Calculated properties

Ga3In2As2Sb3 (R3m), +1% biaxial strain in the (10-10) plane, other dimensions held; PET-OMAD-S (machine-learned potential) (remark: without LO-TO splitting); highest optical phonon frequency at Γ: 234 1/cm
KVBr6 (C2/m); GGA-PBEsol (remark: without LO-TO splitting); highest optical phonon frequency at Γ: 240 1/cm
Co2Y2CSi2 (C2/m), at 1.5 GPa; r²SCAN (remark: without LO-TO splitting); highest optical phonon frequency at Γ: 879 1/cm
B5N3PAs (Imm2), at 8 GPa; GGA-PBEsol (remark: without LO-TO splitting); highest optical phonon frequency at Γ: 1031 1/cm
cubic antiperovskite Sr3GeO (Pm-3m); HSE (remark: without LO-TO splitting); highest optical phonon frequency at Γ: 274 1/cm
Ti2W2S7Se (P3m1); GFN1-xTB (tight binding) (remark: doubtful: it relaxed to a cell whose proportions differ from the given one's by over 8%; without LO-TO splitting); highest optical phonon frequency at Γ: 438 1/cm
PbCdCu2S2Se2 (C2), +3.6% shear strain between [010] and [100]; r²SCAN (remark: without LO-TO splitting); highest optical phonon frequency at Γ: 280 1/cm
Pb4BeSSe4 (R3m); MACE-MPA-0 (machine-learned potential) (remark: without LO-TO splitting); highest optical phonon frequency at Γ: 379 1/cm
InGaP2 (R3m); r²SCAN (remark: without LO-TO splitting); highest optical phonon frequency at Γ: 372 1/cm [experiment: InGaP2 (alloy, F-43m): highest zone-centre phonon = 372 cm⁻¹ (infrared transmission)]
Mn3V2 (I4/mmm), on the lattice of V2Ru3; r²SCAN (remark: doubtful; without LO-TO splitting); highest optical phonon frequency at Γ: 243 1/cm
SiC (Imm2); GGA-PBEsol (remark: without LO-TO splitting); highest optical phonon frequency at Γ: 917 1/cm [experiment: SiC (3C (zinc blende), F-43m): highest zone-centre phonon = 797.5 cm⁻¹ (292 K, FTIR reflectance)]
SrCO3 (R3m), -1% uniaxial strain along [1-100]; HSE (remark: without LO-TO splitting); highest optical phonon frequency at Γ: 1489 1/cm [experiment: unstrained SrCO3 (Pnma): highest zone-centre phonon = 1546 cm⁻¹ (298 K, Raman spectroscopy)]